formula; space group; system; functional; remark; result; measured
CuBiSbCl; P3m1; -; LDA; -; formation energy -0.20 eV per atom; -
VPdTe2S2; P2/m; -; r2SCAN+rVV10; -; density of states within about 0.2 eV of the Fermi level 0.604 states/eV per atom; -
ZrN (zirconium nitride); P63/mmc; -; r2SCAN; -; "density 6.965 g/cm³; mean distance to the nearest neighbour 2.326 Å; lattice constant a 3.207 Å; lattice constant c 5.633 Å; mean distance from the N site to its 6 nearest neighbours 2.326 Å"; ZrN (cubic, Fm-3m): density 7.32 g/cm³ (293 K)
ScAl3N4; Pm-3m; -; LDA; without LO-TO splitting; highest zone-center phonon frequency 730 cm⁻¹; -
Hg2CdSeTe2; Imm2; -; Stillinger-Weber (force field); -; bulk modulus 45 GPa; -
NbWO4; Pmn21; -; PBEsol; -; density of states within about 0.4 eV of the Fermi level 0.426 states/eV per atom; -
MoReSe4; -; sheet; SCAN; -; work function 4.48 eV; -
KLiSe; P4/nmm; +1.6% strain along the [100] axis, no transverse cell relaxation; PBE+D4; -; static dielectric constant 8.6; -
β-gallium selenide; -; pressurized to 1.5 GPa; PET-OMAD-S+D3(BJ) (machine-learned potential); -; volume 22.2 Å³ per atom; GaSe (P63/mmc) at ambient pressure: volume 24.24 Å³/atom (diffraction)
PbOsAs2; R3m; at 4 GPa; BLYP; -; "density of states within about 0.2 eV of the Fermi level 0.881 states/eV per atom; mean Fermi velocity 3.348 10⁵ m/s"; -
In2GeSiO7; Cm; -2.25% (001) biaxial strain; PBEsol; -; "lattice constant a 6.451 Å; lattice constant b 8.573 Å; lattice constant c 4.938 Å; density 5.474 g/cm³; mean distance to the nearest neighbour 1.761 Å; shortest distance from In to its first shell of neighbours 2.075 Å"; -
HfZr3O8; P-42m; -; PBEsol; doubtful; hole mass (harmonic mean over directions) 1.636 m_e; -
Mg2Zn2SeTe3; Pmm2; applied [001]–[010] shear of +5.4%; PBE; without LO-TO splitting; highest zone-center phonon frequency 276 cm⁻¹; -
GeZrO3; Pm-3m; -; PBE; -; volume 14.2 Å³ per atom; -
InGa2AlP4; Cm; applied [010]–[001] shear of +4.5%; PET-MAD-S 1.6+D3(BJ) (machine-learned potential); -; "energy relative to the unstrained cell 5.911 meV/atom; shear stress 1.974 GPa"; -
SrCaHf2O6; P4/mmm; -; PBE; -; mean electron effective mass 0.48 electron masses; -